DFT results

ZnMnTe2 (space group Pmmm), +1.5% biaxial strain in the (010) plane | DFT-PBEsol | maximum first-shell bond length around zinc 2.879 Å | perpendicular strain ε$_⊥$ along the (010) normal -1.199 %
CdSb$_2$SnS$_6$, 2D form | DFT-PBEsol | E$_{vac}$ − E$_{CBM}$ 4.90 eV
monoclinic Na$_4$RuPtSb$_4$ (space group C2/m), uniaxial strain ∥ [010]: +0.75% | BLYP | computed energy gap 0.00 eV
FeSi-type RuSi, +0.75% (110) biaxial strain | DFT-PBE | density 8.008 g/cm^3 | average nearest-neighbor distance 2.396 Å | shortest Ru nearest-neighbour distance 2.389 Å | maximum first-shell bond length around ruthenium 2.920 Å | perpendicular strain ε$_⊥$ along the (110) normal -0.538 %; vs measured: unstrained RuSi (cubic, T^4, P213): density 8.3 g/cm³
TiSeTe, sheet | DFT-HSE06 | computed E$_g$ (direct) 1.331 eV
tetragonal Cu$_2$Mn$_2$AsBi (space group P4mm) | DFT-PBE | magnetic moment 1.32 μ_B/atom
cubic perovskite MgTiO$_3$ | WC | compression modulus 195 GPa; vs measured: MgTiO3 (R-3): bulk modulus 161 GPa (single crystal, high-pressure single-crystal X-ray diffraction)
tetragonal MnPtFe$_6$ (space group P4/mmm) | DFT (LDA) (remark: doubtful) | DOS near E$_F$ (about ±0.2 eV) 1.252 states/eV per atom | electron spin polarization in an energy window around E$_F$ -8.77 % | largest atomic spin magnetic moment 2.132 Bohr magnetons
ThFeSe3 (space group Cmcm) | DFT-r2SCAN | computed E$_g$ (direct) 0.612 eV
monoclinic GdGa$_2$AlO$_6$ (space group Cm) | MACE-MPA-0 (machine-learned potential) | Voigt–Reuss–Hill shear modulus 51.24 GPa | Hill Young's modulus E$_H$ 135.7 GPa | polycrystalline Poisson's ratio ν (Hill average) 0.324 | polycrystalline longitudinal sound velocity 5.889 km/s | v$_t$ (polycrystal) 3.005 km/s | θ$_D$ from the mean sound velocity 434.5 K
t-HfO$_2$, +2% (001) biaxial strain | CHGNet 0.3.0 (machine-learned potential) (remark: without LO-TO splitting) | highest Γ-point phonon frequency 616 cm-1; vs measured: unstrained HfO2 (P21/c): highest zone-centre phonon 773 cm⁻¹ (Raman scattering)
orthorhombic Fe$_2$PdNi$_9$ (space group Cmmm) | TPSS | magnetic moment 0.97 μ_B/atom
orthorhombic NiAl (space group Amm2), relaxed from Pm | PET-OMat-S (machine-learned potential) | E$_{form}$ -0.47 eV per atom; vs measured: NiAl (Pm-3m): formation enthalpy -117.6 kJ/mol, or -0.60927 eV/atom (298 K, solid alloy from solid Ni and Al)
rutile MoO$_2$ (space group P4$_2$/mnm) | DFT-PBEsol | volume 11.2 Å³ per atom; vs measured: volume 11.02 Å³/atom (diffraction)
monoclinic ordered In$_{0.75}$Al$_{0.25}$N (space group Cm), -0.75% (001) biaxial strain | DFT-PBEsol | computed E$_g$ (direct) 0.393 eV
w-BN, +2.4% (0001) biaxial strain | PET-OMAD-S (machine-learned potential) | lowest optical phonon frequency at Γ (imaginary shown as negative) 428.8 cm-1
orthorhombic InGa$_3$N$_3$Sb (space group Pmm2) | DFT-PBE | DOS near E$_F$ (about ±0.2 eV) 0.136 states/eV per atom
monoclinic AgGaSeTe (space group Cc), +1.2% (001) biaxial strain | DFT-PBEsol | E$_{strained}$ − E$_{unstrained}$ 1.186 meV atom⁻¹ | mean biaxial stress (tension positive) 0.608 GPa
GeSi5 (space group P3m1) | PBE+rVV10L | computed energy gap 0.50 eV
WMoS$_2$Te$_2$, 2D form, under an in-plane biaxial strain of +2% | DFT-PBEsol | E$_{strained}$ − E$_{unstrained}$ 11.26 meV atom⁻¹ | average in-plane stress (tensile positive) 2.744 N/m
GaAlBAs3 (space group P3m1), +0.8% biaxial strain in the (0001) plane | DFT-PBE (remark: doubtful: the gap is so narrow that the bands may be crossed or inverted) | computed energy gap 0.12 eV
monoclinic Al$_3$PAsSb (space group Cm) | DFT-PBE | average Al-site bond length (4 nearest neighbors) 2.523 Å
BP (space group P-6m2) | r²SCAN+rVV10 | volume 16.4 Å³ per atom; vs measured: BP (F-43m): volume 11.77 Å³/atom (diffraction)
γ′-Fe$_4$C (space group Pm$\bar{3}$m) | DFT-PBE | density of states at the Fermi energy 1.197 states/eV per atom | electron spin polarization in an energy window around E$_F$ -82.19 % | largest atomic spin magnetic moment 3.073 Bohr magnetons
ZrTaGe2 (space group R-3m) | PET-OMat-S (machine-learned potential) | compression modulus 128 GPa
tetragonal TiVO$_4$ (space group I$\bar{4}$m2), uniaxial strain ∥ [001]: -0.5% | DFT-PBE | average strain perpendicular to the loading direction 0.140 %
β-Si$_3$N$_4$ (space group P6$_3$/m), +1.5% (11$\bar{2}$0) biaxial strain | DFT-PBEsol | low-frequency dielectric constant 8.3; vs measured: unstrained Si3N4 (β, P63/m): static permittivity 7.9 (ceramic, 298 K)
monoclinic ordered Sn$_{0.5}$Si$_{0.5}$O$_2$ (space group P2), uniaxial strain ∥ [010]: -4.5% | DFT-PBEsol | E$_{strained}$ − E$_{unstrained}$ 2.931 meV atom⁻¹ | tension-positive uniaxial stress -1.267 GPa
C54 TiSi2 (space group Fddd), -3% uniaxial strain along [001] | DFT-PBE | cell parameter a 4.846 Å | unit-cell edge length b 8.281 Å | lattice constant c 8.300 Å | density 4.149 g/cm^3 | average nearest-neighbor distance 2.495 Å | shortest Si nearest-neighbour distance 2.489 Å; vs measured: TiSi2 (Fddd): a = 4.8, b = 8.27, c = 8.55 Å (quoted from Rosenkranz and Frommeyer, on the paper's own axes); unstrained TiSi2 (Fddd): density 4.13 g/cm³ (pycnometry)
trigonal HfSnS$_4$ (space group P$\bar{3}$m1), uniaxial strain ∥ [11$\bar{2}$0]: +1.6% | r²SCAN+D3(BJ) | volume 22.8 Å³ per atom
SnGe$_3$S$_2$Se$_2$, 2D form | DFT-PBE | cell parameter a 4.339 Å | unit-cell edge length b 7.863 Å | average nearest-neighbor distance 2.505 Å | separation of the outermost nuclei along the surface normal 2.696 Å
orthorhombic NiMn (space group Amm2), P = 15 GPa | DFT-PBE | volume 10.8 Å³ per atom; vs measured: NiMn (P4/mmm) at ambient pressure: volume 11.89 Å³/atom (diffraction)